Calculated properties

## NiPtSi2 (Pmn2_1, no. 31), +0.5% [010] uniaxial strain
LAK results
DOS within ~0.2 eV of EF: 0.246 states/eV per atom

## rhombohedral Sb, (10-10) plane strained biaxially by -0.75%
LDA results
remark: doubtful: the k-mesh, or the interpolation on it, may be too coarse
DOS within ~0.2 eV of EF: 0.073 states/eV per atom

## α-Zr (P6_3/mmc, no. 194), +3% biaxial strain parallel to (10-10), zero out-of-plane strain
PW91+SOC results
DOS within ~0.2 eV of EF: 1.106 states/eV per atom

## NaLiTi2O4 (C2/m)
LDA results
DOS within ~0.2 eV of EF: 0.440 states/eV per atom

## hexagonal close-packed Os
PBEsol results
DOS within ~0.2 eV of EF: 0.585 states/eV per atom
average Fermi velocity: 8.046 10⁵ m/s
Voigt–Reuss–Hill shear modulus: 285.0 GPa
E_VRH: 701.9 GPa
stiffness matrix element C11: 800.7 GPa
stiffness matrix element C12: 243.0 GPa
observed: shear modulus = 275.2 GPa (single crystal, Hill average of measured single-crystal constants), Young's modulus = 675.2 GPa (single crystal, Hill average of measured single-crystal constants), C11 = 749.5 GPa (single crystal, 300 K), C12 = 229.9 GPa (single crystal, 300 K)

## Co2PdNi (P-6m2)
PBEsol results
DOS within ~0.2 eV of EF: 1.073 states/eV per atom
average Fermi velocity: 3.028 10⁵ m/s
spin polarization P close to the Fermi level: -69.47 %
largest local magnetic moment (spin contribution): 1.872 μB

## NiAuSi4 (P4/mmm), at 4.5 GPa
PBEsol results
remark: doubtful
DOS within ~0.2 eV of EF: 0.364 states/eV per atom

## L10 NiFe
MS2 results
DOS within ~0.2 eV of EF: 0.641 states/eV per atom
average Fermi velocity: 4.916 10⁵ m/s
spin polarization P close to the Fermi level: -49.49 %
largest local magnetic moment (spin contribution): 2.787 μB
observed: NiFe (alloy, Fm-3m): ordered moment = 2.6 μB (for Fe, neutron diffuse scattering)

## WNbCN (Pmn2_1, no. 31)
revPBE results
DOS within ~0.2 eV of EF: 0.126 states/eV per atom

## Nb2CGe (P6_3/mmc, no. 194), in the unit cell of Nb2CSn
LDA results
DOS within ~0.2 eV of EF: 0.477 states/eV per atom

## AgSbF2Br2 (P4mm)
rev-vdW-DF2 results
DOS within ~0.2 eV of EF: 0.090 states/eV per atom

## BiGaFe3 (R-3m, no. 166), (0001) plane strained biaxially by +1.6%
PBE results
DOS within ~0.2 eV of EF: 0.626 states/eV per atom
spin polarization P close to the Fermi level: -6.32 %
largest local magnetic moment (spin contribution): 2.271 μB
E(ε) − E(0): 4.057 meV per atom
mean in-plane stress (negative in compression): 2.714 GPa

## tetragonal WSi2 (I4/mmm)
LDA results
DOS within ~0.2 eV of EF: 0.082 states/eV per atom

## NbN (Fm-3m)
PBE+SOC results
DOS within ~0.2 eV of EF: 0.504 states/eV per atom
Voigt–Reuss–Hill shear modulus: 119.9 GPa
E_VRH: 318.4 GPa
stiffness matrix element C11: 639.3 GPa
stiffness matrix element C12: 142.9 GPa
stiffness matrix element C44: 70.15 GPa
observed: shear modulus = 165 GPa (Voigt average of elastic constants measured by neutron scattering), Young's modulus = 400 GPa (sound velocity), C11 = 608 GPa (295 K, neutron scattering), C12 = 134 GPa (295 K, neutron scattering), C44 = 117 GPa (295 K, neutron scattering)

## Zn2Hg2BeO5 (C2/m, no. 12)
PBE results
DOS within ~0.2 eV of EF: 0.157 states/eV per atom

## TaW2MoP4 (Pmm2), +2% uniaxial strain along [100]
LDA results
DOS within ~0.2 eV of EF: 0.407 states/eV per atom